Computed values

With PET-OMat-S+D3(BJ) (machine-learned potential), we obtain for Ba2ZrPbO6 [P4/mmm] (under uniaxial strain of -1% in the [110] direction) a cell volume per atom of 15.4 Å³/atom.

Calculations on ZrSiC2 [P4/mmm] with DFT (PBEsol) yield an orientationally averaged ρλ figure of merit of 14.05 10⁻¹⁶ Ω m², a basal-plane ρλ of 16.44 10⁻¹⁶ Ω m², a ρ × λ parallel to the c axis of 10.88 10⁻¹⁶ Ω m², a Poisson's ratio (Voigt–Reuss–Hill average) of 0.232, an aggregate compressional wave velocity V_P of 8.470 km/s and a transverse elastic wave velocity in the polycrystal of 5.004 km/s.

With r2SCAN meta-GGA, we obtain for Os [P63/mmc] (+2.25% isotropic strain within the (0001) plane) a calculated bandgap of 0.00 eV. When unstrained Os (P63/mmc) is measured, the band gap is 0 eV (a metal, no gap).

With SevenNet-l3i5 (machine-learned potential), we obtain for ordered Zn2Ge0.5Si0.5O4 [I-4] a second-order elastic constant C44 of 60.32 GPa, a Poisson's ratio (Voigt–Reuss–Hill average) of 0.350, an aggregate compressional wave velocity V_P of 6.163 km/s, a transverse elastic wave velocity in the polycrystal of 2.961 km/s and a Debye temperature (elastic) of 430.5 K.

Calculations on CrTaS4 [P-6m2] with rev-vdW-DF2 yield a bulk elastic modulus of 55 GPa.

With DFT (PBEsol), we obtain for Sn3Se2Te [P-3m1] (-0.75% biaxial strain in the (0001) plane) an ε_⊥ (normal to the (0001) plane) of 0.835 %.

With r2SCAN meta-GGA, we obtain for Co3Pt3Al2 [Fmmm] (spins alternating (001) planes) a magnetic moment per atom of 0.00 μ_B/atom.

With MACE-MPA-0 (machine-learned potential), we obtain for NbTi3O8 [C222] (+0.5% isotropic strain within the (001) plane) a strain energy E_s of 0.346 meV atom⁻¹ and a ⟨σ_∥⟩ (tension positive) of 0.892 GPa.

With revTPSS, we obtain for HfVO4 [Pmn21] a density of states N(E) averaged over approximately E_F ± 0.4 eV of 0.267 states/eV per atom and a largest atomic spin magnetic moment of 0.981 μ_B.

With DFT-LDA, we obtain for CoBi2Te4 [R-3m] (remark: doubtful) a cell volume per atom of 27.5 Å³/atom.

With PET-OMat-S (machine-learned potential), we obtain for NiAl [R-3m] (remark: without LO-TO splitting) an ω_max(Γ) of 338 cm^-1.

With PET-OMat-S (machine-learned potential), we obtain for pyrite IrO2 (+2% equibiaxial strain in (111), other strain components zero) a lowest zone-center optical phonon frequency (negative if imaginary) of 173.5 cm^-1.

With r2SCAN meta-GGA, we obtain for TaSiC2 [Pm] a density of states N(E) averaged over approximately E_F ± 0.4 eV of 0.322 states/eV per atom.

With DFT (PBE), we obtain for LaLuAl2O6 [I-42m] (+1.5% isotropic strain within the (001) plane) (remark: doubtful) a directional harmonic mean hole mass ⟨1/m_h*⟩⁻¹ of 1.157 m_0.

Calculations on layered LiCoO2 [R-3m] (+1.5% uniaxial strain along [0001]) with SevenNet-0 (machine-learned potential) yield a cell volume per atom of 8.2 Å³/atom. In the lab, unstrained LiCoO2 (R-3m) shows a volume of 8.06 Å³/atom (diffraction).

Calculations on a sheet of BiGe2SbS5 with HSE06@PBE (remark: doubtful) yield an EA of 4.78 eV.

Calculations on Na4CuNiF8 [I4/mcm] with PBE+U yield a largest atomic spin magnetic moment of 1.850 μ_B.

Calculations on Cs2PdCl4 [P4/mmm] (at the lattice parameters of Tl2PdCl4) with r2SCAN meta-GGA (remark: without LO-TO splitting) yield an ω_max(Γ) of 322 cm^-1.

Calculations on NbMoN2 [Imm2] (-1.5% isotropic strain within the (001) plane) with DFT (PBEsol) yield a density of states N(E) averaged over approximately E_F ± 0.2 eV of 0.357 states/eV per atom, a strain energy E_s of 12.04 meV atom⁻¹ and a ⟨σ_∥⟩ (tension positive) of -12.55 GPa.

With PET-OMat-S (machine-learned potential), we obtain for Sc5C3N [P63mc] a cell volume per atom of 15.7 Å³/atom.

Calculations on Ba3ZnP2Te [P4/mmm] with DFT-LDA yield an E_f of -1.07 eV atom⁻¹.

Calculations on TaNbO5 [P1] with DFT (PBE) (remark: doubtful: it includes the strain energy of another functional's geometry) yield an E_f of -2.71 eV atom⁻¹.

Calculations on In2YAlN4 [Pm] with DFT-LDA yield a calculated lowest direct band-gap energy E_dir of 0.685 eV.

Calculations on CdZn5O6 [R3] with DFT (PBEsol) yield a cell volume per atom of 12.5 Å³/atom.